| formula | space group | case | theory | remark | result | expt. |
|---|---|---|---|---|---|---|
| Ni2Si3TiZr2 | Cmc21 | - | MACE-MPA-0 (machine-learned potential) | - | Voigt–Reuss–Hill shear modulus 82.58 GPa; VRH Young's modulus 209.8 GPa; Poisson's ratio νH in the Hill approximation 0.270; longitudinal acoustic velocity (polycrystalline average) 6.631 km s⁻¹; transverse wave speed cT in a polycrystalline solid 3.722 km s⁻¹; Debye temperature (elastic) 499.6 K | - |
| Au3Pt2 | I4/mmm | - | DFT-PBEsol | - | bulk modulus B 215 GPa | - |
| Ge5Se5SnTe | P3m1 | - | DFT-r2SCAN | - | theoretical band gap Eg 0.43 eV | - |
| C2CuN2Se2 | P21/c | lattice fixed to that of C2HgN2Se2 | r2SCAN+D3(BJ) | - | theoretical band gap Eg 0.00 eV | - |
| La3N3Ni | P4/mmm | - | DFT-r2SCAN | - | elastic constant C33 274.2 GPa; elastic constant C44 36.16 GPa; Poisson's ratio νH in the Hill approximation 0.307; longitudinal acoustic velocity (polycrystalline average) 5.354 km s⁻¹; transverse wave speed cT in a polycrystalline solid 2.828 km s⁻¹; Debye temperature (elastic) 362.1 K | - |
| Ca3Ga2O6 | R-3c | - | DFT-HSE06 | - | theoretical band gap Eg 3.88 eV | - |
| ordered RbKZnSn0.5Si0.5 | Amm2 | - | MACE-MPA-0 (machine-learned potential) | - | ΔHf -0.07 eV atom⁻¹ | - |
| ordered Mg0.4Cd0.6S | I-4m2 | - | rSCAN | - | ΔHf -1.14 eV atom⁻¹ | - |
| CGeSi4 | Imm2 | - | GFN1-xTB (tight binding) | doubtful: so small a gap may close between the k-points | theoretical band gap Eg 0.08 eV | - |
| Cd3SSe2 | Pm | - | DFT-PBEsol | - | volume 27.1 Å3/atom | - |
| Ti3S2Se2Te2 | P3m1 | - | optB88-vdW | - | density of states within about 0.2 eV of the Fermi energy 0.521 states/eV per atom | - |
| PuIr2Si2 | P4/nmm | - | DFT-PBEsol | not the ground state | theoretical band gap Eg 0.00 eV | - |
| coronene (C24H12) | - | 2 GPa | HSE06+D3(BJ) | without LO-TO splitting | highest-frequency Γ mode without LO–TO splitting 3270 cm^-1 | - |
| ordered PuSe0.25S0.75 | Pm-3m | under biaxial strain of +1.6% in the (001) plane | PBEsol+SOC | - | theoretical band gap Eg 0.00 eV | - |
| Ag2Ga2La | I4/mmm | - | PET-OMat-S (machine-learned potential) | - | minimum optical phonon frequency ω_min at the Γ point (imaginary modes negative) 50.41 cm^-1 | - |
| RbCr5S8 | C2/m | +1% biaxial strain in the (001) plane | DFT-PBEsol | - | volume 18.4 Å3/atom | unstrained RbCr5S8 (C2/m): volume = 18.40 Å³/atom (diffraction) |
| InLaS3 | Cmc21 | - | optB88-vdW | doubtful: it includes the strain energy of another functional's geometry | ΔHf -1.50 eV atom⁻¹ | - |
| SrRuCuZn | R3m | - | DFT (LDA) | doubtful | Fermi-surface average of vF 4.182 10⁵ m/s | - |
| Cs2CuH4 | I4/mmm | - | SevenNet-0 (machine-learned potential) | doubtful: it relaxed to a cell whose proportions differ from the given one's by over 8%; without LO-TO splitting | highest-frequency Γ mode without LO–TO splitting 1132 cm^-1 | - |
| Nb2ReS4Se2 | P3m1 | - | optB88-vdW | doubtful | net magnetic moment μ 0.02 μB per atom | - |
| NiO6SSr | P312 | - | MACE-MPA-0+D3(BJ) (machine-learned potential) | - | elastic constant C44 39.01 GPa; Poisson's ratio νH in the Hill approximation 0.296; longitudinal acoustic velocity (polycrystalline average) 6.590 km s⁻¹; transverse wave speed cT in a polycrystalline solid 3.545 km s⁻¹; Debye temperature (elastic) 517.5 K | - |
| O6SnTa2 | C2/c | under biaxial strain of -3% in the (010) plane | DFT-HSE06 | - | volume 12.5 Å3/atom | unstrained O6SnTa2 (Cc): volume = 12.85 Å³/atom (diffraction) |
| CaIrO3-type Al2O3 | Cmcm | 1.5 GPa | GLLB-SC | - | me* 0.41 m0 | - |
| TaTiCo4Mo2 | P-4m2 | - | DFT-r2SCAN | - | density 10.50 g/cc; average nearest-neighbor distance ⟨dNN⟩ 2.549 Å; lattice parameter a 4.184 Å; c lattice constant 5.928 Å; ⟨dNN⟩ (Ti site, 8-fold coordination) 2.545 Å | - |